Computed values

1. zinc blende GaSb in #216: DFT-PBEsol shear modulus (VRH average) 30.62 GPa, E_VRH 76.58 GPa, single-crystal elastic constant C11 80.20 GPa, single-crystal elastic constant C12 36.57 GPa, single-crystal elastic constant C44 38.44 GPa, polycrystalline Poisson's ratio ν (Hill average) 0.250 [measured: shear modulus 34.2 GPa (isotropic average of measured elastic constants), Young's modulus 76 GPa (sphalerite), C11 88.5 GPa (single crystal, 298 K, adiabatic), C12 40.23 GPa (cubic), C44 43.3 GPa (single crystal, 298 K, adiabatic), Poisson's ratio 0.248 (isotropic average of measured elastic constants)]
2. NaLaPb2O6 in P4/mmm: DFT-PBEsol shear modulus (VRH average) 48.31 GPa, E_VRH 127.7 GPa, single-crystal elastic constant C11 218.0 GPa, single-crystal elastic constant C12 61.09 GPa, single-crystal elastic constant C13 74.45 GPa, single-crystal elastic constant C33 216.2 GPa
3. KBa4Bi3O in I4/mcm: SevenNet-0 (machine-learned potential) shear modulus (VRH average) 11.92 GPa, E_VRH 30.52 GPa, single-crystal elastic constant C11 41.92 GPa, single-crystal elastic constant C12 17.44 GPa, single-crystal elastic constant C13 14.97 GPa, single-crystal elastic constant C33 31.84 GPa
4. TaNbC2 in Imma: PET-MAD-S 1.6 (machine-learned potential) shear modulus (VRH average) 132.6 GPa, E_VRH 334.5 GPa, Γ-point frequency of the computational cell's topmost phonon branch 628.6 cm⁻¹, energy relative to the ordered R-3m structure 1.809 meV atom⁻¹, polycrystalline Poisson's ratio ν (Hill average) 0.261, longitudinal wave speed cL in a polycrystal 6.097 km s⁻¹
5. WZ InP: PET-MAD-S 1.6 (machine-learned potential) shear modulus (VRH average) 29.77 GPa, E_VRH 77.51 GPa, single-crystal elastic constant C11 108.0 GPa, single-crystal elastic constant C12 49.76 GPa, single-crystal elastic constant C13 35.67 GPa, single-crystal elastic constant C33 128.8 GPa [measured: InP (F-43m): shear modulus 34 GPa, Young's modulus 89 GPa]
6. Bi2FeAlO6 in #146: DFT-PBEsol shear modulus (VRH average) 55.40 GPa, E_VRH 145.0 GPa, single-crystal elastic constant C11 255.7 GPa, single-crystal elastic constant C12 131.7 GPa, single-crystal elastic constant C13 59.03 GPa, single-crystal elastic constant C33 173.8 GPa
7. Sn3Se2Te in P-3m1: rSCAN (remark: doubtful) shear modulus (VRH average) 31.59 GPa, E_VRH 78.37 GPa, single-crystal elastic constant C11 90.67 GPa, single-crystal elastic constant C12 24.94 GPa, single-crystal elastic constant C13 36.64 GPa, single-crystal elastic constant C33 75.13 GPa
8. ZrNbN2 in #156: PET-OMAD-S (machine-learned potential) shear modulus (VRH average) 128.5 GPa, E_VRH 330.8 GPa, single-crystal elastic constant C11 421.1 GPa, single-crystal elastic constant C12 148.4 GPa, single-crystal elastic constant C13 209.5 GPa, single-crystal elastic constant C33 360.5 GPa
9. GeSi2C3 in I-4m2, on the lattice of PbSi2C3: DFT-PBEsol shear modulus (VRH average) 140.8 GPa, E_VRH 294.3 GPa, single-crystal elastic constant C11 318.0 GPa, single-crystal elastic constant C12 -20.72 GPa, single-crystal elastic constant C13 28.72 GPa
10. ordered Li0.8Na0.2F in #166: PET-MAD-S 1.6 (machine-learned potential) shear modulus (VRH average) 43.99 GPa, E_VRH 108.0 GPa, single-crystal elastic constant C11 123.1 GPa, single-crystal elastic constant C12 40.89 GPa, single-crystal elastic constant C13 31.37 GPa, single-crystal elastic constant C33 140.9 GPa
11. Co5Ag6Ir in #156: PET-OMat-S (machine-learned potential) shear modulus (VRH average) 43.68 GPa, E_VRH 118.1 GPa, single-crystal elastic constant C11 222.9 GPa, single-crystal elastic constant C12 119.0 GPa, single-crystal elastic constant C13 81.09 GPa, single-crystal elastic constant C33 198.8 GPa
12. Ni in Fm-3m: CHGNet 0.3.0 (machine-learned potential) shear modulus (VRH average) 68.72 GPa, E_VRH 186.4 GPa, single-crystal elastic constant C11 268.6 GPa, single-crystal elastic constant C12 189.8 GPa, single-crystal elastic constant C44 99.70 GPa, polycrystalline Poisson's ratio ν (Hill average) 0.356 [measured: shear modulus 73 GPa (approximate, sample dependent), Young's modulus 210 GPa (approximate), C11 246.5 GPa (cubic, single crystal, 298 K), C12 147.3 GPa (single crystal, 293 K, adiabatic), C44 118.5 GPa (single crystal, magnetically saturated), Poisson's ratio 0.31 (fcc)]
13. 2H-Ge: CHGNet 0.3.0 (machine-learned potential) shear modulus (VRH average) 2.87 GPa, E_VRH 8.47 GPa, single-crystal elastic constant C11 54.12 GPa, single-crystal elastic constant C12 51.69 GPa, single-crystal elastic constant C13 49.40 GPa, single-crystal elastic constant C33 57.13 GPa [measured: Ge (Fd-3m): Young's modulus 130 GPa; Ge (diamond cubic, Fd-3m): shear modulus 52 GPa (300 K, square root of c44(c11-c12)/2 from single-crystal constants)]
14. Cd2PI in #160: PET-OMat-S+D3(BJ) (machine-learned potential) shear modulus (VRH average) 7.53 GPa, E_VRH 20.79 GPa, single-crystal elastic constant C11 65.13 GPa, single-crystal elastic constant C12 36.34 GPa, single-crystal elastic constant C13 11.25 GPa, single-crystal elastic constant C33 36.89 GPa
15. Sn2ZrSiGe4 in Cm, Cm order with 0% unlike pairs: PET-OMAD-S (machine-learned potential) shear modulus (VRH average) 20.02 GPa, E_VRH 53.95 GPa, Γ-point frequency of the computational cell's topmost phonon branch 519.0 cm⁻¹, polycrystalline Poisson's ratio ν (Hill average) 0.348, longitudinal wave speed cL in a polycrystal 3.961 km s⁻¹, transverse sound velocity vt of the polycrystalline aggregate 1.914 km s⁻¹
16. ordered AlP0.5As0.5 in #160: MACE-MPA-0 (machine-learned potential) shear modulus (VRH average) 39.02 GPa, E_VRH 102.4 GPa, single-crystal elastic constant C11 152.0 GPa, single-crystal elastic constant C12 64.47 GPa, single-crystal elastic constant C13 55.80 GPa, single-crystal elastic constant C33 162.3 GPa
17. PbSiGe2 in #115, on the lattice of SnSiGe2: PET-OMAD-S (machine-learned potential) shear modulus (VRH average) 23.21 GPa, E_VRH 62.40 GPa, single-crystal elastic constant C11 103.5 GPa, single-crystal elastic constant C12 47.11 GPa, single-crystal elastic constant C13 52.17 GPa, single-crystal elastic constant C33 91.89 GPa
18. Sr2ScMnO5F in #47: MACE-MPA-0 (machine-learned potential) (remark: not the ground state) shear modulus (VRH average) 83.86 GPa, E_VRH 204.6 GPa, polycrystalline Poisson's ratio ν (Hill average) 0.220, longitudinal wave speed cL in a polycrystal 6.970 km s⁻¹, transverse sound velocity vt of the polycrystalline aggregate 4.176 km s⁻¹, Debye temperature (elastic) 586.2 K
19. GaAl2Sb2As in P3m1: DFT-PBE shear modulus (VRH average) 30.67 GPa, E_VRH 76.79 GPa, single-crystal elastic constant C11 96.96 GPa, single-crystal elastic constant C12 33.00 GPa, single-crystal elastic constant C13 24.98 GPa, single-crystal elastic constant C33 104.5 GPa
20. ordered In0.5Ga0.5As0.75Sb0.25 in #8: SevenNet-l3i5 (machine-learned potential) shear modulus (VRH average) 21.81 GPa, E_VRH 56.83 GPa, polycrystalline Poisson's ratio ν (Hill average) 0.302, hardness (Vickers, empirical estimate) 3.294 GPa, longitudinal wave speed cL in a polycrystal 3.821 km s⁻¹, transverse sound velocity vt of the polycrystalline aggregate 2.033 km s⁻¹
21. ScAlO3 in #155: MACE-MPA-0 (machine-learned potential) shear modulus (VRH average) 97.54 GPa, E_VRH 249.9 GPa, single-crystal elastic constant C11 350.8 GPa, single-crystal elastic constant C12 144.8 GPa, single-crystal elastic constant C13 108.8 GPa, single-crystal elastic constant C33 297.8 GPa [measured: ScAlO3 (perovskite, Pnma): shear modulus 140 GPa (isotropic aggregate value)]
22. SnSi5C6 in Pm: PET-MAD-S 1.6 (machine-learned potential) shear modulus (VRH average) 157.6 GPa, E_VRH 373.1 GPa
23. ZnIn2GeO6 in #187: MACE-MPA-0 (machine-learned potential) shear modulus (VRH average) 40.04 GPa, E_VRH 107.5 GPa, single-crystal elastic constant C11 213.4 GPa, single-crystal elastic constant C12 140.6 GPa, single-crystal elastic constant C13 92.02 GPa, single-crystal elastic constant C33 96.75 GPa
24. NbC in #216: PET-OMAD-S (machine-learned potential) shear modulus (VRH average) 55.37 GPa, E_VRH 152.5 GPa, single-crystal elastic constant C11 258.4 GPa, single-crystal elastic constant C12 180.2 GPa, single-crystal elastic constant C44 69.91 GPa [measured: NbC (Fm-3m): shear modulus 198 GPa (room-temperature experiment of Brown et al. 1966), Young's modulus 580 GPa]